When Mg2CdZn3O6 [C2] is calculated with SevenNet-0 (machine-learned potential), the formation energy is -1.78 eV per atom. When the α-quartz SiO2(0001) surface [P3_221] (9.1 Å thick) is calculated with SevenNet-0+D3(BJ) (machine-learned potential), the surface energy is 2.42 J/m². As measured, SiO2 (quartz, P3121) has a mean surface energy of 0.78 J/m² (powder). When Mn substituting for Li in rock-salt LiBr [Fm-3m] (3.7% Mn) is calculated with DFT (PBE) (remark: doubtful: the moment doesn't fit the electron count, so bands are partly filled on this k-mesh), the net spin moment of the cell is 4.25 μB and the largest spin moment on one atom is 3.682 μB. We ran DFT (PBEsol) on the CdZnSSe(11-20) surface [P3m1] (6.1 Å thick) and found that its electron affinity is 3.89 eV. When a sheet of ScSbSeTe2 [R3m] (3 layers) is calculated with PBE+D3(BJ), the cleavage energy is 0.81 J/m². We ran HSE06@PBE on a 2D slab of r-BN (3 ML) and found that its calculated band gap is 5.54 eV. Experimentally, BN (R3m) has an optical gap of 6.15 eV (film, 1 layer, 4 K, deep-UV reflectance contrast). When the Ba2PdO3(100) surface [Immm] (9.7 Å thick) is calculated with DFT (PBE), the density of states within about 0.2 eV of the Fermi level is 0.323 states/eV per atom. We ran r2SCAN meta-GGA on selenium substituting for carbon (next to 3 Nb and 3 W) in NbWC2 [P-6m2] (sublattice concentration 1/16) and found that its lattice constant a is 3.137 Å, its lattice constant c is 10.78 Å, its mean distance from the doped site to its 6 nearest neighbours is 2.512 Å and its change in volume per atom is 4.325 %. We ran MACE-MPA-0 (machine-learned potential) on a neutral platinum vacancy in Ti2PtNiSi2 [Pmn2_1] (24-atom host supercell, chemical potentials taken from the elemental phases) and found that its formation energy is 2.65 eV. When WS2 [P6_3/mmc] is calculated with HSE06 hybrid DFT, the calculated band gap is 1.46 eV. Experimentally, it has a band gap of 1.4 eV (layered van der Waals crystal, 300 K, ionic liquid-gated ambipolar transistor transfer curves). We ran DFT (PBE) on the ZnSnO3(001) surface [C2/m] (22.9 Å thick) and found that its mean distance to the nearest neighbour is 1.993 Å, its distance between the film's outermost nuclei is 22.07 Å and its shortest distance between two atoms is 1.890 Å. We ran HSE06@PBE on the rock-salt CsCl(001) surface [Fm-3m] (10.3 Å thick) and found that its electron affinity is 0.88 eV. We ran DFT-LDA on SnPb3S4 [Pm-3m] and found that its formation energy is -0.57 eV per atom. When As substituting for Se (6-fold site) in a sheet of Sb4SSe2Te3 (1 in 4) is calculated with DFT-LDA (remark: doubtful), the net spin moment of the cell is 0.333 μB and the largest spin moment on one atom is 0.098 μB. When the GeSb2Se4(11-20) surface [R-3m] (7.6 Å thick) is calculated with DFT (PBEsol), the ionization potential is 4.80 eV. When the TiSiC2(11-20) surface [P6_3mc] (4.8 Å thick) is calculated with DFT (PBEsol), the ionization potential is 4.48 eV. We ran PET-OMAD-S (machine-learned potential) on LaB6 [Pm-3m] and found that its volume is 10.3 Å³ per atom. When it is measured, the volume is 10.26 Å³/atom (diffraction). When W2Mo2S7Te [Cm] is calculated with GFN1-xTB (tight binding) (remark: doubtful: it relaxed to a cell whose proportions differ from the given one's by over 8%), the calculated widest gap near the Fermi level is 1.254 eV and the calculated gap between filled and empty levels is 1.254 eV. When a 2D slab of Sb2Se2Te [R3m] (1-layer-thick film) is calculated with DFT (PBE) (remark: doubtful), the electron affinity is 3.93 eV. When the MnFe(101) surface [P4/mmm] (9.9 Å thick) is calculated with DFT-LDA (remark: doubtful: it includes the strain energy of another functional's geometry), the surface energy is 3.25 J/m². When phosphorus substituting for oxygen in a sheet of H2CdO2 (7.14% P-doped) is calculated with DFT-LDA (remark: doubtful), the work function is 3.40 eV. We ran DFT-LDA on the (11-20) surface of NaCrSe2 [R-3m] (5.5 Å film) and found that its work function is 4.14 eV. When the S-phase MgCuAl2(001) surface (3.5 Å thick) is calculated with r2SCAN meta-GGA, the density of states within about 0.2 eV of the Fermi level is 0.714 states/eV per atom. We ran GLLB-SC on the wurtzite SiC(10-10) surface (5.4-Å-thick slab passivated with hydrogen) and found that its calculated band gap is 5.42 eV. In experiments on bulk SiC (2H, P63mc), the band gap is 3.33 eV.